Computed values

crystal & space group & case & functional & remark & magnetic moment per atom [μB per atom] & measured \\
\hline
MgCrPBr & Pmm2 & - & PBEsol & - & 1.0 & - \\
CuVOTe & P4/nmm & -0.5% biaxial strain in the (001) plane & PBE & - & 0.5 & - \\
Fe₂CoNi & P4/mmm & -1.5% uniaxial strain along [100] & LDA & - & 1.7 & - \\
La₂ScTiO₆ & P4/mmm & at 1.5 GPa & r²SCAN & doubtful & 0.1 & - \\
CuNi & R-3m & on the lattice of PdNi & revTPSS & - & 0.1 & - \\
VFe₆Co₅ & Cmmm & - & PBE & doubtful & 1.9 & - \\
Fe₃Mn & R-3m & - & WC & - & 1.7 & - \\
Fe₂Pt₃Ni₃ & P-4m2 & - & LDA (VWN) & - & 1.1 & - \\
LaYCo₄Au₄As₄ & Pm & +2% uniaxial strain along [100] & PW91 & - & 0.1 & - \\
VTaSe₄ & P-6m2 & +0.8% biaxial strain in the (0001) plane & PBE+rVV10L & - & 0.1 & - \\
Ag₃Fe₂CoO₆ & C2/m & - & r²SCAN & - & 0.0 & - \\
EuGaAl3 & I-4m2 & -2% biaxial strain in the (001) plane & PBEsol & - & 1.4 & - \\
CoFe & R-3m & - & rSCAN & doubtful: it relaxed to a cell whose proportions differ from the given one's by over 8% & 2.3 & Fe0.5Co0.5 (Pm-3m): saturation moment per atom 2.42 μB (magnetization) \\
GdAgW2O8 & C2/m & - & PBE+U & - & 0.6 & - \\
W₂CrO₉ & P4/mmm & - & PBE & - & 0.0 & - \\
FeNi₃Si₂ & P-3m1 & at 12 GPa & WC & - & 0.1 & - \\
CrVBi₂ & P-3m1 & - & PBEsol & - & 1.2 & - \\
Sr₃FeIrO₆ & R-3c & - & PBEsol & - & 0.5 & - \\
CaRu₂TiO₆ & R32 & - & PBE & - & 0.2 & - \\
Mn₃Co₆Ga₂Si & I4/mmm & +1% biaxial strain in the (001) plane, other dimensions held & PBEsol & - & 1.1 & - \\
K₂Mn₃HfF₁₂ & R-3m & - & r²SCAN & - & 0.3 & - \\
Bi₂FeAlO₆ & R-3 & +2% biaxial strain in the (0001) plane & LDA+U & - & 0.5 & - \\
Mn2SnTiO6 & R3 & - & PBE & - & 0.0 & - \\
NbTiO4 & P4/mmm & +1.6% uniaxial strain along [001] & PBEsol & - & 0.2 & - \\